Calculated properties

crystal, symmetry, case, functional, remark, energy of formation [eV/atom], measured
VWCO, R3m, -, DFT (r2SCAN), -, -0.77, -
GaYN2, "P-4m2, no. 115", -, PET-OMat-S (machine-learned potential), -, -0.85, -
LiCd2P2, "I4/mmm, no. 139", -, DFT-PBE, -, -0.03, -
Ti3Mo3Al2, "R32, no. 155", -, DFT (r2SCAN), -, -0.29, -
Mo2CSi, "Pmm2, no. 25", -, MACE-MPA-0 (machine-learned potential), doubtful: it relaxed to a cell whose proportions differ from the given one's by over 8%, 0.02, -
TaAl5, "P6_322, no. 182", -, DFT-PBEsol, -, -0.17, -
SiTaC2, "R-3m, no. 166", -, PET-MAD-S 1.6 (machine-learned potential), -, 0.15, -
LuNi2Ga2, "I4/mmm, no. 139", -, SCAN, doubtful: it includes the strain energy of another functional's geometry, -0.58, -
titanium(II) hydride (TiH2), "P4_2/mnm, no. 136", -, PET-OMAD-S (machine-learned potential), doubtful: it relaxed to a cell whose proportions differ from the given one's by over 8%, -0.36, "TiH2 (Fm-3m): formation enthalpy -144.4 kJ/mol (powder, experimental value quoted from a compilation)"
RuNbN2, "P-6m2, no. 187", -, PET-OMat-S (machine-learned potential), -, -0.09, -
AlB2-type ScB2, P6/mmm, -, revPBE, -, -0.83, "formation enthalpy -307 kJ/mol (298 K, solute-solvent drop calorimetry)"
TiRuPtSi2, I-4m2, -, PET-OMat-S (machine-learned potential), -, -0.63, -
InBNSb, "R3m, no. 160", -, DFT-PBEsol, -, 0.09, -
MoVC2, P-3m1, -, LDA+SOC, -, -0.13, -
half-Heusler TiPtGe, -, -, DFT-PBEsol, -, -0.90, -
AuIn2, "Fm-3m, no. 225", -, DFT (LDA), -, -0.27, formation enthalpy -18 kcal/mol (298.15 K)
HfNbC2, "P4/mmm, no. 123", -, DFT (r2SCAN), -, -0.92, -
TaNbC2, "P4/nmm, no. 129", superlattice with 2/2 periodicity, MACE-MPA-0 (machine-learned potential), -, -0.59, -
Hf2CSn MAX phase, "P6_3/mmc, no. 194", -, DFT (r2SCAN), -, -0.86, -
TiNbAlC, "P-6m2, no. 187", -, DFT-PBEsol, -, -0.71, -
ScTi2B6, "R-3m, no. 166", -, DFT-PBEsol, -, -1.04, -
WGeC2, "P-4m2, no. 115", -, MACE-MPA-0 (machine-learned potential), -, 0.54, -
CsO3Br, R3m, -, LAK, doubtful: it includes the strain energy of another functional's geometry, -0.83, formation enthalpy -89.82 kcal/mol (298 K)
Nb2CGa MAX phase, "P6_3/mmc, no. 194", -, DFT (r2SCAN), -, -0.64, -